DFT results

Crystal & Symmetry & Case & Method & Remark & Result & measured \\
\hline
Mn2Ag3 & I4/mmm & - & DFT (PBEsol) & not the ground state & mean atomic volume 15.8 Å^3/atom & - \\
NaCl-type HgTe & - & at a pressure of 2 GPa & DFT (PBEsol) & - & mean atomic volume 26.3 Å^3/atom & HgTe (F-43m) at ambient pressure: volume = 33.50 Å³/atom (diffraction) \\
Y4Zn3In & R-3m, No. 166 & -2% isotropic strain within the (11-20) plane & DFT (PBEsol) & - & mean density of states in a window of roughly ±0.2 eV centred on E_F 0.968 states/eV per atom; strain energy per atom 8.704 meV per atom; average in-plane normal stress (+ tensile, − compressive) -2.959 GPa & - \\
NiPd5Si3 & I-4m2, No. 119 & uniaxially strained by -1% along [100] & HSE06 hybrid DFT & - & mean density of states in a window of roughly ±0.2 eV centred on E_F 0.349 states/eV per atom; strain energy per atom 0.742 meV per atom; applied uniaxial stress (σ > 0 for tension) -1.654 GPa & - \\